DFT results

1. orthorhombic ordered AuBr0.25Cl0.75 (space group Imm2): GGA-PBEsol atomic volume 25.4 A^3/atom
2. orthorhombic Pd4Pt2Si3 (space group Amm2): r²SCAN atomic volume 14.4 A^3/atom
3. trigonal CoCuSn2 (space group P-3m1): PET-OMat-S (machine-learned potential) atomic volume 18.1 A^3/atom
4. wurtzite CdTe (space group P63mc): GGA-PBE atomic volume 36.3 A^3/atom; vs lab value: CdTe (F-43m): volume = 34.01 Å³/atom (diffraction)
5. tetragonal Na2AgCuI4 (space group P-42m): r²SCAN atomic volume 37.1 A^3/atom
6. hexagonal NbSe2 (space group P63/mmc): PBE+D3(BJ) atomic volume 21.3 A^3/atom; vs lab value: volume = 21.44 Å³/atom (diffraction)
7. monoclinic YScTa2O8 (space group P2): GGA-PBEsol atomic volume 12.1 A^3/atom
8. trigonal ordered SnS1.75Se0.25 (space group P3m1): PET-OMAD-S+D3(BJ) (machine-learned potential) atomic volume 21.3 A^3/atom